LiHoO2 in R-3m
functional: HSE06
volume: 12.2 Å³ per atom

BaSrZr₂O₆ in I-42m
functional: PBEsol
volume: 14.1 Å³ per atom

CB₄Cl₆O in R3m, pressurized to 1 GPa
functional: HSE06+D3
volume: 20.6 Å³ per atom
expt.: CB4Cl6O (R3m) at ambient pressure: volume = 22.69 Å³/atom (292 K, diffraction)

C₁₈H₄Cl₄As₄S₄ in P-1
functional: SCAN+rVV10
volume: 15.7 Å³ per atom

AgGaTe₂ in P3m1
functional: PBEsol
volume: 26.4 Å³ per atom
expt.: AgGaTe2 (I-42d): volume = 29.51 Å³/atom (diffraction)

Sc₂Pd₄ZnIn in R-3m, (11-20)-plane biaxial strain: -0.75%
functional: PET-OMAD-S (machine-learned potential)
volume: 16.1 Å³ per atom

Co₃Ni₈ in C2/m
functional: SevenNet-l3i5 (machine-learned potential)
volume: 10.8 Å³ per atom

PdTe₂ in Pa-3, pressurized to 4 GPa
functional: rMS-RPBEl
volume: 22.9 Å³ per atom
expt.: PdTe2 (P-3m1) at ambient pressure: volume = 23.90 Å³/atom (113 K, diffraction)

Ta₅In₁₁ in P4mm
functional: r2SCAN
volume: 20.5 Å³ per atom

PuPd2Si2 in I4/mmm, +2.4% biaxial strain in the (110) plane
functional: PET-OMat-S (machine-learned potential)
volume: 17.7 Å³ per atom

Ta₂Ru₇Co in P3m1
functional: HSEsol
remark: doubtful
volume: 13.8 Å³ per atom

LiAgGe₂ in P-6m2
functional: optPBE-vdW
volume: 33.8 Å³ per atom

WNbS₄ in P-6m2
functional: rev-vdW-DF2
volume: 18.6 Å³ per atom

SrO2 in I4/mmm, at 12 GPa
functional: LDA
volume: 11.9 Å³ per atom
expt.: SrO2 (I4/mmm) at ambient pressure: volume = 13.76 Å³/atom (diffraction)

C₄H₈N₂O₂Se in P-1, (010)-plane biaxial strain: -0.5%
functional: r2SCAN+D3(BJ)
volume: 9.6 Å³ per atom

Co₄Ga₃Al in R-3m
functional: HSE06
volume: 11.3 Å³ per atom